First-principles data

B27 iron monoboride, +2% (001) biaxial strain, out-of-plane dimension fixed
functional: revPBE
magnetic moment: 0.66 Bohr magnetons per atom
experimental value: unstrained FeB (Pnma): saturation moment per atom 0.549 μB (powder, magnetometry)

RhCo in C2/m
functional: DFT (PBEsol)
magnetic moment: 1.04 Bohr magnetons per atom

FeCuC2O6 in R-3, at the lattice parameters of MnFeC2O6
functional: AM05+U
magnetic moment: 0.50 Bohr magnetons per atom

CrNb3CN2 in I4mm, at 6 GPa
functional: AM05
magnetic moment: 0.26 Bohr magnetons per atom

VTeF2 in P4/mmm, on the lattice of TaTeF2
functional: r2SCAN+rVV10
magnetic moment: 0.28 Bohr magnetons per atom

BiFeSrPbO6 in F-43m, at 9 GPa
functional: DFT (r2SCAN)
remark: not the ground state
magnetic moment: 0.49 Bohr magnetons per atom

RuZrSr2O6 in Pmm2
functional: DFT (PBE)
magnetic moment: 0.21 Bohr magnetons per atom

PtCo3Fe4 in P4/mmm, (100) in-plane biaxial strain of +2%
functional: DFT (PBEsol)
magnetic moment: 2.12 Bohr magnetons per atom

Fe4CaSb12 skutterudite, at the lattice parameters of SrFe4Sb12
functional: DFT (PBE)
magnetic moment: 0.12 Bohr magnetons per atom

rock salt vanadium monoxide, (110) in-plane biaxial strain of -1.5%
functional: AM05
magnetic moment: 0.00 Bohr magnetons per atom

Ni9Fe2Mn in P-3m1
functional: DFT (PBEsol)
magnetic moment: 1.20 Bohr magnetons per atom

Co5Ru in C2/m, (100) in-plane biaxial strain of -3%
functional: LDA (VWN)
magnetic moment: 0.92 Bohr magnetons per atom

CoHfSi2 in Pmmm, at the lattice parameters of HfTiSi2
functional: DFT (r2SCAN)
magnetic moment: 0.36 Bohr magnetons per atom

Fe2SO4 in P21/c
functional: DFT (r2SCAN)
magnetic moment: 0.00 Bohr magnetons per atom

MnCs2S2 in Ibam
functional: DFT (r2SCAN)
magnetic moment: 1.00 Bohr magnetons per atom

CoCu in Imma
functional: DFT (PBEsol)
magnetic moment: 0.81 Bohr magnetons per atom

VTiLa2O6 in P4/mmm
functional: DFT (PBE)
magnetic moment: 0.16 Bohr magnetons per atom

CrSSe in P3m1, (0001) in-plane biaxial strain of -4.5%
functional: SCAN
magnetic moment: 0.77 Bohr magnetons per atom

Al2AgCo in P4/mmm, at the lattice parameters of CoCuAl2
functional: DFT (PBEsol)
remark: doubtful
magnetic moment: 0.11 Bohr magnetons per atom

NiPtFe2 in P2/m, +3% axial strain in the [010] direction
functional: WC
magnetic moment: 1.66 Bohr magnetons per atom

KBiCrO3 in Imm2
functional: DFT (PBEsol)
magnetic moment: 0.48 Bohr magnetons per atom

GaOsCa2O6 in Fm-3m
functional: r2SCAN+D3(BJ)
remark: not the ground state
magnetic moment: 0.30 Bohr magnetons per atom

Ni2CoFe in Pmm2, (100) in-plane biaxial strain of +1.2%
functional: DFT (PBEsol)
magnetic moment: 1.38 Bohr magnetons per atom

Al3TiO6 in R3, +2.25% (0001) biaxial strain, out-of-plane dimension fixed
functional: rev-vdW-DF2
magnetic moment: 0.10 Bohr magnetons per atom

titanium(III) oxyfluoride in R-3m, (0001) in-plane biaxial strain of -0.5%
functional: SCAN
magnetic moment: 0.33 Bohr magnetons per atom

MnRu2Sr3O9 in P63mc
functional: DFT (r2SCAN)
magnetic moment: 0.00 Bohr magnetons per atom

Mo4NbEr in F-43m, -2% axial strain in the [110] direction
functional: DFT (PBEsol)
magnetic moment: 0.44 Bohr magnetons per atom

Ga2MnLa in P4/mmm, (001) in-plane biaxial strain of +2.4%
functional: DFT (LDA)
magnetic moment: 0.74 Bohr magnetons per atom

Ca2MgNiO6 in P4/mmm
functional: BLYP
magnetic moment: 0.12 Bohr magnetons per atom

Cu3AgCo4 in I4/mmm, +0.8% axial strain in the [001] direction
functional: DFT (LDA)
magnetic moment: 0.89 Bohr magnetons per atom

Mn2TeSe in P3m1, FM ordering
functional: TPSS
magnetic moment: 2.48 Bohr magnetons per atom

MnCsP in P4/nmm, AFM, alternating (110) planes
functional: DFT (PBE)
magnetic moment: 0.00 Bohr magnetons per atom